Computed values

Compound & Symmetry & System & Functional & Remark & Result & experiment \\
\hline
AgInPdRe & F$\bar{4}$3m & under an applied pressure of 4 GPa & DFT-PBEsol & - & net magnetic moment 0.5 μB per atom & - \\
HfO$_{3}$Sr & Cmcm & - & DFT-PBE & doubtful: it includes the strain energy of another functional's geometry & energy relative to the P4/mbm structure -7.25 meV/atom & - \\
CaNi$_{2}$Se$_{4}$ & Fd$\bar{3}$m & - & DFT-r2SCAN & doubtful: it includes the strain energy of another functional's geometry & formation energy -0.6 eV per atom & - \\
CaO2 & I4/mmm & - & DFT-PBEsol & doubtful & birefringence (extraordinary less ordinary index) 0.045 & - \\
Mn2RhPd & P4/mmm & - & DFT-PBE & not the ground state & formation energy -0.2 eV per atom & - \\
ordered Ta$_{0.25}$Nb$_{0.75}$N & Pmm2 & - & DFT-PBE & - & volume 11 Å³ per atom & - \\
Cl$_{3}$HgK & Pm$\bar{3}$m & - & DFT-PBE & doubtful & density of states within about 0.2 eV of the Fermi level 0.078 states/eV per atom & - \\
CO$_{8}$SiSn$_{2}$ & P3m1 & - & DFT-PBEsol & - & mean electron effective mass 0.43 electron masses & - \\
C$_{5}$Hf$_{3}$Nb$_{2}$ & R$\bar{3}$m & - & DFT-r2SCAN & - & volume 12 Å³ per atom & - \\
ordered WSe$_{1.5}$Te$_{0.5}$ & - & 2D sheet & PBE+SOC & doubtful & electron affinity 3.7 eV & - \\
Lu2Si2O7 & C2/m & -2.4% uniaxial strain along [100] & PBE0@PBE & - & calculated smallest direct gap 7.518 eV & unstrained Lu2Si2O7 (C2/m): optical gap 7.15 eV (10 K, exciton peak in synchrotron VUV luminescence excitation) \\
BaFCl & F-43m & - & HSE06@PBE & - & calculated band gap 8.0 eV & - \\
C$_{2}$GePb$_{3}$ & P3m1 & - & DFT-PBEsol & - & volume 22 Å³ per atom & - \\
L12 Ni$_{3}$Pd & - & NSP calculation & DFT-PBEsol & - & volume 11 Å³ per atom & - \\
LaLu2SbO6 & R32 & - & DFT-PBE & - & density 8.023 g/cm³; mean distance to the nearest neighbour 2.203 Å; lattice constant a 5.911 Å; lattice constant c 14.50 Å; mean distance from the Lu site to its 6 nearest neighbours 2.205 Å & - \\
ordered GaTe$_{0.5}$Se$_{0.5}$ & Pbcm & - & DFT-PBEsol & doubtful: it includes the strain energy of another functional's geometry & formation energy -0.3 eV per atom & - \\
MoSSe & - & 2D sheet, +3.6% uniaxial strain along the shortest lattice vector, other dimensions fixed & GFN1-xTB (tight binding) & - & calculated band gap 1.0 eV & - \\
B$_{4}$Fe$_{3}$Mn & Pm & +2% (001) biaxial strain & PET-OMat-S (machine-learned potential) & - & volume 8 Å³ per atom & - \\
VW2NbS8 & Pmm2 & - & r2SCAN+rVV10 & doubtful & largest spin moment on one atom 1.166 μB & - \\
As$_{3}$CuZn$_{4}$ & P$\bar{6}$m2 & - & MS2 & - & calculated band gap 0.0 eV & - \\
N$_{2}$TaV & P$\bar{6}$ & - & PET-OMAD-S (machine-learned potential) & - & volume 10 Å³ per atom & - \\
Cu$_{5}$PdSn$_{2}$ & Pm & under uniaxial strain of -0.5% in the [100] direction & DFT-r2SCAN & - & longest distance from Cu to its first shell of neighbours 2.918 Å; mean transverse strain 0.172 % & - \\
In2Cr2O7 & R-3m & - & DFT-r2SCAN & - & largest spin moment on one atom 2.830 μB & - \\
CaCd$_{2}$P$_{2}$ & P$\bar{3}$m1 & under biaxial strain of +2% in the (0001) plane, other dimensions fixed & PBE+D3 & - & calculated smallest direct gap 0.795 eV & unstrained CaCd2P2 (P-3m1): band gap 1.58 eV (powder, photoluminescence) \\
N$_{8}$Nb$_{4}$Ta$_{3}$Zr & P3m1 & +0.75% (0001) biaxial strain & DFT-PBE & - & calculated band gap 0.0 eV & - \\
TeZn & F$\bar{4}$3m & +0.8% (001) biaxial strain & rSCAN & - & energy relative to the unstrained cell 0.573 meV/atom; mean in-plane stress, positive in tension 0.547 GPa & - \\
CrMo$_{2}$N$_{6}$Ti$_{3}$ & P$\bar{6}$ & under biaxial strain of +1.5% in the (0001) plane, other dimensions fixed & RPBE & - & density of states within about 0.4 eV of the Fermi level 0.304 states/eV per atom; spin polarisation near the Fermi level 34.63 %; largest spin moment on one atom 0.928 μB & - \\
Fe3CoPtNi & P4mm & - & DFT-PBEsol & - & density of states within about 0.2 eV of the Fermi level 1.049 states/eV per atom; spin polarisation near the Fermi level -69.21 %; largest spin moment on one atom 2.820 μB & - \\
Cd6Se3TeS2 & P2 & - & Stillinger-Weber (force field) & - & shear modulus (Hill average) 19.06 GPa; Young's modulus (Hill average) 51.38 GPa; Poisson's ratio (Hill average) 0.348; longitudinal speed of sound in a polycrystal 3.773 km/s; transverse speed of sound in a polycrystal 1.823 km/s; elastic Debye temperature 204.3 K & - \\
Al$_{4}$GaInN$_{6}$ & Cm & under uniaxial strain of -2.25% in the [100] direction & DFT-r2SCAN & - & calculated smallest direct gap 2.982 eV & - \\
Ge$_{2}$Si$_{6}$TaTi$_{2}$Zr & C2 & - & PET-OMat-S (machine-learned potential) & - & bulk modulus 135 GPa & - \\
Al5PAs3Sb & R3m & - & DFT-PBEsol & without LO-TO splitting & highest zone-center phonon frequency 427 cm⁻¹ & - \\